Ni2 P2 Tb1 [I4/mmm, No. 139], pH: 7 | a Pourbaix diagram (r2SCAN, with tabulated energies of ions and oxides) | Pourbaix decomposition energy at pH 7 and 0 V 1.26 eV/atom | proportion of atoms other than O and H forming aqueous or gaseous species at 0 V and pH 7 20 % | volume ratio of oxygen-containing solid products to the parent phase at pH 7 and 0 V 1.0
Al4 Pr1 Sm1 Th1 [Imm2, No. 44], pH: 7 | a Pourbaix diagram (r2SCAN, with tabulated energies of ions and oxides) | Pourbaix decomposition energy at pH 7 and 0 V 4.91 eV/atom | proportion of atoms other than O and H forming aqueous or gaseous species at 0 V and pH 7 29 % | volume ratio of oxygen-containing solid products to the parent phase at pH 7 and 0 V 1.3
chalcopyrite CuAlTe$_{2}$, pH: 7 | a Pourbaix diagram (r2SCAN, with tabulated energies of ions and oxides) | Pourbaix decomposition energy at pH 7 and 0 V 0.72 eV/atom | proportion of atoms other than O and H forming aqueous or gaseous species at 0 V and pH 7 0.0 % | volume ratio of oxygen-containing solid products to the parent phase at pH 7 and 0 V 0.4